Computed values

When Sc₄ZnCdGa₂ in P4/mmm, tetragonal is calculated with SevenNet-0 (machine-learned potential), the bulk elastic modulus is 72 GPa.
When Pb₄S₃ in R3̄m, rhombohedral is calculated with DFT (PBEsol), the bulk elastic modulus is 49 GPa.
When ilmenite-type CaSnO₃ is calculated with rigid-ion Morse (force field), the bulk elastic modulus is 137 GPa. As measured, CaSnO3 (Pnma) has a bulk modulus of 166 GPa (powder, ultrasonic interferometry).
We ran HSE06 hybrid DFT on Na3VTe4 in I-43m and found that its bulk elastic modulus is 18 GPa.
We ran MACE-MPA-0 (machine-learned potential) on Cd₃Be₅S₄Se₄ in P3m1, trigonal and found that its bulk elastic modulus is 65 GPa.
When AlO in P4₁2₁2, tetragonal (using the GaO cell parameters) is calculated with DFT (PBEsol), the bulk elastic modulus is 81 GPa.
When Mg₄PdHg₂ in R3̄m, rhombohedral (using the Mg₄PdZn₂ cell parameters) is calculated with DFT (PBEsol), the bulk elastic modulus is 92 GPa.
We ran PET-OMAD-S (machine-learned potential) on K₂PdS₂ in Immm, orthorhombic and found that its bulk elastic modulus is 36 GPa.
We ran MACE-MPA-0 (machine-learned potential) on LaCe₅IrSe₂ in Amm2, orthorhombic and found that its bulk elastic modulus is 50 GPa.
We ran r2SCAN meta-GGA on CdH12TeO9 in R3 and found that its bulk elastic modulus is 34 GPa.
When Mg₂CdZnTe₄ in Cm, monoclinic is calculated with PET-MAD-S 1.6 (machine-learned potential), the bulk elastic modulus is 38 GPa.
We ran rev-vdW-DF2 on PtS2 in P-3m1 (on the lattice of NiS2) and found that its bulk elastic modulus is 132 GPa.
When Li₂NiIn in F4̄3m, cubic is calculated with r2SCAN meta-GGA, the bulk elastic modulus is 61 GPa.
When MgCdBe₂Te₄ in P3m1, trigonal is calculated with N12, the bulk elastic modulus is 41 GPa.
When ZrAu₆Al in P4/mmm, tetragonal is calculated with HSE06 hybrid DFT, the bulk elastic modulus is 143 GPa.
We ran MACE-MPA-0 (machine-learned potential) on CrCo₅Cu₂ in I4/mmm, tetragonal and found that its bulk elastic modulus is 182 GPa.
We ran DFT-LDA on CrHg3 in I4/mmm (remark: not the ground state) and found that its bulk elastic modulus is 85 GPa.
When ZnBe2S2Se in C222 is calculated with DFT (PBEsol), the bulk elastic modulus is 93 GPa.
When MnNi₂Li in Fm3̄m, cubic (using the MnPd₂Li cell parameters) is calculated with DFT (PBEsol), the bulk elastic modulus is 38 GPa.
When Ba₃AsClBr₂ in P4/mmm, tetragonal (using the Sr₃AsClBr₂ cell parameters) is calculated with PET-OMat-S (machine-learned potential), the bulk elastic modulus is 54 GPa.
When Hf₄Si₂CN in P3̄m1, trigonal is calculated with SevenNet-0 (machine-learned potential), the bulk elastic modulus is 165 GPa.
When Rh5Cu3 in Cmmm (on the lattice of Pt5Cu3) is calculated with r2SCAN meta-GGA, the bulk elastic modulus is 155 GPa.
When Ba₄Pt in Pm3̄m, cubic is calculated with MACE-MPA-0 (machine-learned potential), the bulk elastic modulus is 18 GPa.
We ran PET-OMAD-S (machine-learned potential) on Ba2ZrO4 in I4/mmm (on the lattice of Ba2AlO4) and found that its bulk elastic modulus is 211 GPa.
When LuOBr in Pmmn, orthorhombic is calculated with r2SCAN+D3(BJ), the bulk elastic modulus is 34 GPa.
We ran DFT (PBEsol) on Mg3Al2S6 in R3 and found that its bulk elastic modulus is 40 GPa.
We ran GFN1-xTB (tight binding) on Nb₈Re in I4/mmm, tetragonal and found that its bulk elastic modulus is 103 GPa.
We ran r2SCAN meta-GGA on NbMnPd₆ in P4/mmm, tetragonal and found that its bulk elastic modulus is 186 GPa.
We ran DFT (PBEsol) on BaZn2Si in P63/mmc and found that its bulk elastic modulus is 49 GPa.
When InBi in Fm3̄m, cubic is calculated with DFT-LDA, the bulk elastic modulus is 54 GPa.
We ran HSE06 hybrid DFT on MgWMn2B4 in Pmmm and found that its bulk elastic modulus is 202 GPa.
We ran PET-OMAD-S (machine-learned potential) on In3B2As5 in Imm2 and found that its bulk elastic modulus is 74 GPa.